Simulation summary

LDA+SOC predicts that the (001) surface of In (Im-3m) (5.6 Å film) (remark: doubtful: it includes the strain energy of another functional's geometry) has a specific surface energy of 0.61 J/m2. In the lab, In (I4/mmm) shows a mean surface energy of 0.674 J/m² (high temperature, near melting point).
PBEsol gives the (001) surface of CoB (Pnma) (3.9 Å film) a specific surface energy of 3.49 J/m2.
r2SCAN gives SeTeZn2 (Pmc2_1, #26) (remark: doubtful: it includes the strain energy of another functional's geometry) a formation energy from the elements of -0.69 eV/atom.
PBE+D3(BJ) gives In4SSeTe2 (P3m1, #156) a unit-cell parameter a of 4.147 Å and a c-axis lattice parameter of 16.89 Å.
LDA gives a CrPTi(10-10) slab (P-62m, #189) (film thickness 5.5 Å) (remark: doubtful) a D(E) averaged from about 0.2 eV below to about 0.2 eV above EF of 0.956 states/eV per atom.
HSE06 predicts that a (11-20) film of AlBAs2 (about 9 Å thick ({110} on the underlying cubic axes), with Sb for the outermost As) has an electron affinity (EA) of 4.13 eV.
PBEsol predicts that YInSc5N7 (Cm) has a formation energy from the elements of -1.69 eV/atom.
r2SCAN+D3(BJ) predicts that a neutral Te-on-Sb antisite defect (next to 1 Se and 5 Te) in Bi2Sb2SeTe5 (P1, #1) (30-site supercell) has an average outward relaxation of the first-neighbor shell around the defect of 0.029 Å and a maximum displacement of a host atom from its unrelaxed position of 0.169 Å.
PBE gives a Si4TaTi(1 1 0) slab (C2/m, #12) (film thickness 10.3 Å) a D(E) averaged from about 0.2 eV below to about 0.2 eV above EF of 0.491 states/eV per atom.
PBE gives Nd2SbO2 (I4/mmm) a unit-cell parameter a of 3.966 Å, a c-axis lattice parameter of 13.71 Å, a ρ of 6.812 g/cc, an avg. NN distance rNN of 2.564 Å and a minimum atomic pair distance r_min of 2.307 Å. When it is measured, a = 3.965 Å (single crystal, 293 K, single-crystal X-ray diffraction).
r2SCAN gives ε-FeSi-type nickel monosilicide a V/N of 11.1 Å^3/atom. Measurements on NiSi (Pnma) find a volume of 12.10 Å³/atom (diffraction).
revPBE gives As2Fe2K (I4/mmm, #139) a D(E) averaged from about 0.2 eV below to about 0.2 eV above EF of 0.792 states/eV per atom, a spin polarization near EF of -63.87 % and a largest local magnetic moment (spin contribution) of 0.966 Bohr magnetons.